Formula, Space group, System, Functional, Remark, Result, experiment
Zn4BeS5, "I-4m2, no. 119", "sulfur-on-zinc antisite, site 4e at 0 0 0.41, in the growth that favours it most", r2SCAN with HSE06 band edges, -, formation energy with Fermi level at valence band top (charge +2) 1.53 eV; formation energy with Fermi level at valence band top (charge +1) 1.73 eV; formation energy with Fermi level at valence band top (charge 0) 2.49 eV; formation energy with Fermi level at valence band top (charge -1) 4.35 eV; formation energy with Fermi level at valence band top (charge -2) 6.45 eV, -
AgCd2AlO4, "I-42m, no. 121", -, r2SCAN with HSE06 band edges, -, p type limit above valence band 1.48 eV; n type limit below conduction band -0.59 eV, -
cubic SrTiO3(210) surface, -, "terminated by a half-occupied layer of SrO over TiO2, from the bulk band edges", r²SCAN, -, ionization potential 5.85 eV, "SrTiO3 (cubic perovskite, Pm-3m): ionisation energy = 7.5 eV ((001) face, photoelectron spectroscopy)"
Ga2AlVO6, C2/c, "(100) surface, ending in Ga over O", r2SCAN+U, -, filled surface states above valence top 0.98 eV; tensile surface stress averaged over directions -2.6 N/m, -
Y6WO12, "R-3, no. 148", "V_O migration, ion charge: -2, path: the easiest that leads in all three directions", r2SCAN on a learned potential's paths, -, migration barrier in all three directions 1.08 eV, -
SnGeO4, "Cmmm, no. 65", aluminum substituting for germanium, r2SCAN with HSE06 band edges, further charges may be stable, transition level above valence band (0/-1) 0.91 eV; transition level below conduction band (0/-1) 2.06 eV, -
Ca3AlP3, "Pnma, no. 62", calcium-on-aluminum antisite, r2SCAN with HSE06 band edges, further charges may be stable, unpaired electrons (charge 0) 1; unpaired electrons (charge -1) 0.00, -
BaLaAuTeSe2, "Cmcm, no. 63", "magnesium substituting for lanthanum, in the growth that favours it most", r2SCAN+rVV10 with HSE06 band edges, -, formation energy with Fermi level at valence band top (charge +1) 1.92 eV; formation energy with Fermi level at valence band top (charge 0) 1.34 eV; formation energy with Fermi level at valence band top (charge -1) 1.37 eV, -
BaCu2Ga(0001) surface, "R-3m, no. 166", terminated by a half-occupied layer of Ba over Cu, r²SCAN, -, work function 1.99 eV, -
wurtzite InSb, P63mc, "N on Sb's site, in the growth that favours it most", r2SCAN+rVV10 with HSE06 band edges, -, formation energy with Fermi level at valence band top (charge 0) 2.32 eV; formation energy with Fermi level at valence band top (charge -1) 3.05 eV; formation energy with Fermi level at valence band top (charge -2) 4.01 eV, -
Be2Sn2As3P, "C2, no. 5", aluminum substituting for beryllium, r2SCAN with HSE06 band edges, -, transition level above valence band (+1/0) 1.34 eV; transition level below conduction band (+1/0) 0.03 eV, -
YPdIn(11-21) surface, "P-62m, no. 189", terminated by 2 Pd over 2 Y, r²SCAN, -, work function 3.58 eV, -